| formula | symmetry | case | theory | volume [Å³/atom] | observed |
|---|---|---|---|---|---|
| Mo2Nb2S7Se | P3m1, trigonal | - | r²SCAN+D3(BJ) | 18.9 | - |
| Ga2OSr6 | Fm-3m, cubic | - | WC | 31.3 | - |
| Mn2Zn3Zr | P4/mmm, tetragonal | - | PET-OMat-S (machine-learned potential) | 15.4 | - |
| AlAs2In2Sb | P-3m1, trigonal | - | PET-OMAD-S (machine-learned potential) | 22.6 | - |
| TaRh | Pmma | - | PET-OMat-S (machine-learned potential) | 16.0 | - |
| CeCoSb2 | P4/nmm, tetragonal | spins parallel | PBEsol | 21.8 | - |
| AuIn2IrMg4 | P-6m2, hexagonal | - | LDA | 19.2 | - |
| Cd2MgZn3S6 | Pm | - | PET-OMat-S (machine-learned potential) | 22.6 | - |
| Cd4Se5Sn | I-4, tetragonal | - | MACE-MPA-0 (machine-learned potential) | 32.0 | - |
| Au4In | Imma, orthorhombic | - | r²SCAN+rVV10 | 18.2 | - |
| As2O2S3Sr2 | C2/m, monoclinic | - | r²SCAN | 20.4 | - |
| Ba3OP2Zn | P4/mmm, tetragonal | at 1.5 GPa | HSE06 | 30.2 | - |
| CoF6Ga | R-3, rhombohedral | at 7.5 GPa | PBEsol | 10.4 | - |
| Mn8NiO16Zn3 | P-4m2, tetragonal | - | PBE+U | 11.2 | - |
| LaCuO3 | R-3c | +2% uniaxial strain along [11-20] | PBEsol | 11.3 | unstrained LaCuO3 (R-3c): volume 11.54 Å³/atom (diffraction) |
| ZrMo2O8 (zirconium molybdate) | C2/m, monoclinic | +1.6% uniaxial strain along [001] | PET-MAD-S 1.6+D3(BJ) (machine-learned potential) | 14.8 | unstrained ZrMo2O8 (C2/c): volume 13.00 Å³/atom (diffraction) |